Al4AsS3 in I4/mmm
functional: optB86b-vdW
density of electronic states g(E) within roughly 0.4 eV on either side of the Fermi level: 0.316 states/eV per atom

pyrochlore Lu2V2O7 in Fd-3m
functional: revTPSS
density of electronic states g(E) within roughly 0.4 eV on either side of the Fermi level: 0.302 states/eV per atom
spin polarisation of the electronic states near the Fermi level: 99.31 %
maximum local spin moment: 0.982 Bohr magnetons
measured: ordered moment 0.95 μB (powder, for V, 5 K, SQUID saturation moment per V)

LaCr2Si2C in P4/mmm
functional: DFT (LDA)
density of electronic states g(E) within roughly 0.4 eV on either side of the Fermi level: 0.776 states/eV per atom

Si5C in P-6m2, -1% uniaxial strain along [1-100]
functional: MVS
density of electronic states g(E) within roughly 0.4 eV on either side of the Fermi level: 0.094 states/eV per atom

MoWNbTa in I4/mmm
functional: WC
density of electronic states g(E) within roughly 0.4 eV on either side of the Fermi level: 0.725 states/eV per atom

SnHgCu2Se2Te2 in Fmm2
functional: DFT-PBEsol
density of electronic states g(E) within roughly 0.4 eV on either side of the Fermi level: 0.174 states/eV per atom
Hill-averaged shear modulus GH: 19.60 GPa
VRH Young's modulus: 52.69 GPa
max. Γ phonon freq. (computed cell): 204.3 1/cm
ν_VRH: 0.344
speed of sound (longitudinal, polycrystalline): 3.515 km s⁻¹

NiCu2Pt6Co3 in C2/m
functional: DFT-r2SCAN
density of electronic states g(E) within roughly 0.4 eV on either side of the Fermi level: 0.781 states/eV per atom
spin polarisation of the electronic states near the Fermi level: -54.60 %
max. Γ phonon freq. (computed cell): 251.5 1/cm
maximum local spin moment: 2.159 Bohr magnetons
energy relative to the composition-weighted average of CoPt2Cu and CoPt2Ni in their R-3m forms: 9.555 meV/atom

TaGe in Fdd2
functional: DFT-r2SCAN
density of electronic states g(E) within roughly 0.4 eV on either side of the Fermi level: 0.762 states/eV per atom

PdPt2Cr in P4/mmm
functional: DFT-PBEsol
density of electronic states g(E) within roughly 0.4 eV on either side of the Fermi level: 1.125 states/eV per atom
spin polarisation of the electronic states near the Fermi level: 56.79 %
max. Γ phonon freq. (computed cell): 246.4 1/cm
maximum local spin moment: 2.682 Bohr magnetons

RuIrSr4 in P4/mmm
functional: BLYP
density of electronic states g(E) within roughly 0.4 eV on either side of the Fermi level: 0.873 states/eV per atom
max. Γ phonon freq. (computed cell): 161.3 1/cm

Co3FeB2 in Fmm2
functional: DFT-r2SCAN
density of electronic states g(E) within roughly 0.4 eV on either side of the Fermi level: 0.553 states/eV per atom
spin polarisation of the electronic states near the Fermi level: -55.77 %
max. Γ phonon freq. (computed cell): 571.2 1/cm
maximum local spin moment: 2.725 Bohr magnetons

AlGa2Ba2Si in P-4m2
functional: vdW-DF2
density of electronic states g(E) within roughly 0.4 eV on either side of the Fermi level: 0.409 states/eV per atom

Ti2Ge in I4/mcm
functional: DFT (LDA)
density of electronic states g(E) within roughly 0.4 eV on either side of the Fermi level: 0.650 states/eV per atom

Pt2Hf2Se7Te in Pm
functional: DFT (LDA)
density of electronic states g(E) within roughly 0.4 eV on either side of the Fermi level: 0.222 states/eV per atom

tantalum disilicide in Fddd
functional: SCAN
density of electronic states g(E) within roughly 0.4 eV on either side of the Fermi level: 0.259 states/eV per atom

Au2Ag4Y4CaSr in Imm2
functional: DFT-r2SCAN
density of electronic states g(E) within roughly 0.4 eV on either side of the Fermi level: 0.636 states/eV per atom
max. Γ phonon freq. (computed cell): 171.8 1/cm
energy relative to the composition-weighted average of CaY2Ag2Au and SrY2Ag2Au in their I4mm forms: 3.821 meV/atom

In2AlZnSr2 in P1
functional: DFT-HSE06
density of electronic states g(E) within roughly 0.4 eV on either side of the Fermi level: 0.322 states/eV per atom

CuCd2Ti6 in Fmmm
functional: DFT-r2SCAN
density of electronic states g(E) within roughly 0.4 eV on either side of the Fermi level: 0.784 states/eV per atom
max. Γ phonon freq. (computed cell): 283.5 1/cm

GaAl2Zn6V3 in C2/m, (001)-plane biaxial strain: -2.25%
functional: r²SCAN+SOC
density of electronic states g(E) within roughly 0.4 eV on either side of the Fermi level: 0.315 states/eV per atom
E_strained − E_unstrained: 13.71 meV/atom
average in-plane normal stress (+ tensile, − compressive): -7.538 GPa

Cd5ZnNi4Pd2 in I4/mmm, pressure: 6 GPa
functional: DFT-PBEsol
density of electronic states g(E) within roughly 0.4 eV on either side of the Fermi level: 0.393 states/eV per atom

BiPbK2Sb in Ima2
functional: DFT-PBEsol
density of electronic states g(E) within roughly 0.4 eV on either side of the Fermi level: 0.517 states/eV per atom
max. Γ phonon freq. (computed cell): 145.1 1/cm
energy relative to the composition-weighted average of K2PbSb2 and K2PbBi2 in their Ibam forms: 0.975 meV/atom

Sn2Rh3IrTi2 in C222
functional: DFT-HSE06
density of electronic states g(E) within roughly 0.4 eV on either side of the Fermi level: 0.199 states/eV per atom
max. Γ phonon freq. (computed cell): 309.9 1/cm
energy relative to the composition-weighted average of TiRh2Sn and TiIr2Sn in their I4/mmm forms: -6.937 meV/atom

VNbTi4Si4 in P4/m
functional: SCAN
density of electronic states g(E) within roughly 0.4 eV on either side of the Fermi level: 0.535 states/eV per atom

Y2NO in C2/m
functional: DFT-HSE06
density of electronic states g(E) within roughly 0.4 eV on either side of the Fermi level: 0.221 states/eV per atom